DFT results

Q: What does r²SCAN give for CaS2Se2Y2 (P2/m)?
A: The volume is 27.1 Å³ per atom.

Q: What does HSE06 give for FeGeLiO4 (R3)?
A: The volume is 12.8 Å³ per atom.

Task: estimate the r²SCAN result for Co4InGe3 (R3).
Answer: volume 13.2 Å³ per atom

Q: What does r2SCAN+rVV10 give for CaI4Li2 (C2/m)?
A: The volume is 35.7 Å³ per atom.

Task: estimate the r²SCAN result for C2Hf3Pb (P63/mmc).
Answer: volume 16.1 Å³ per atom

Task: estimate the r2SCAN+U result for Mn3(PO4)2 (manganous phosphate) (P21/c).
Answer: volume 12.1 Å³ per atom
Measurements on it find a volume of 12.00 Å³/atom (diffraction).

Task: estimate the r²SCAN result for TaSb2 (C2/m).
Answer: volume 22.7 Å³ per atom

Task: estimate the r²SCAN result for AgAlTe4Zn2 (I-4).
Answer: volume 29.6 Å³ per atom

Q: What does r²SCAN give for Co15Mn2Pr2 (R-3m)?
A: The volume is 13.3 Å³ per atom.

Q: What does r²SCAN give for Ge5Ho2Ru3 (Ibam)?
A: The volume is 17.4 Å³ per atom.

Q: What does r²SCAN give for CaZrSb (P4/nmm)?
A: The volume is 26.8 Å³ per atom.

Task: estimate the r²SCAN result for CoNbSi (Pnma).
Answer: volume 13.2 Å³ per atom

Task: estimate the r²SCAN result for V2CAs (P63/mmc).
Answer: volume 11.8 Å³ per atom

Task: estimate the r²SCAN result for SnVO2 (R-3m).
Answer: volume 13.5 Å³ per atom

Task: estimate the r²SCAN result for BaZn4GeAs2 (P4/mmm).
Answer: volume 21.0 Å³ per atom

Task: estimate the r²SCAN result for Ba2IrN2 (I4/mmm).
Answer: volume 22.6 Å³ per atom

Task: estimate the r²SCAN result for L12 Fe3Pt (Pm-3m).
Answer: volume 13.1 Å³ per atom
Experiment gives it a volume of 14.49 Å³/atom (diffraction).

Task: estimate the r²SCAN result for AlO6Sc3 (R-3).
Answer: volume 11.0 Å³ per atom

Task: estimate the r²SCAN result for MgZr2Ag (P4/mmm).
Answer: volume 20.7 Å³ per atom

Q: What does r²SCAN give for F6MoV (C2/m)?
A: The volume is 14.1 Å³ per atom.

Task: estimate the r²SCAN result for Au5Ca6 (Immm).
Answer: volume 25.5 Å³ per atom

Task: estimate the r²SCAN result for Pu2O2S (P-3m1).
Answer: volume 18.0 Å³ per atom
In experiments on it, the volume is 18.13 Å³/atom (diffraction).

Q: What does r²SCAN give for As3Rb2 (Fmmm)?
A: The volume is 35.8 Å³ per atom.

Q: What does r²SCAN give for As2MoTi (Pmc21)?
A: The volume is 16.7 Å³ per atom.

Task: estimate the r²SCAN result for rutile titania.
Answer: volume 10.4 Å³ per atom
Experimentally, it has a volume of 10.39 Å³/atom (300 K, diffraction).

Task: estimate the r²SCAN result for RuAsSe (P21/c).
Answer: volume 17.7 Å³ per atom

Task: estimate the r²SCAN result for CaOSc2 (R-3m).
Answer: volume 20.2 Å³ per atom

Q: What does HSE06 give for Bi2Mg4O9 (P-3c1)?
A: The volume is 11.4 Å³ per atom.

Task: estimate the r²SCAN result for AlO9V3 (C2/c).
Answer: volume 14.5 Å³ per atom

Q: What does r²SCAN give for CaIn (Pm-3m)?
A: The volume is 28.3 Å³ per atom.

Q: What does r²SCAN give for FePd12Sn3 (P4/mmm)?
A: The volume is 15.6 Å³ per atom.

Q: What does r²SCAN give for GaNi2Y (Pmma)?
A: The volume is 16.0 Å³ per atom.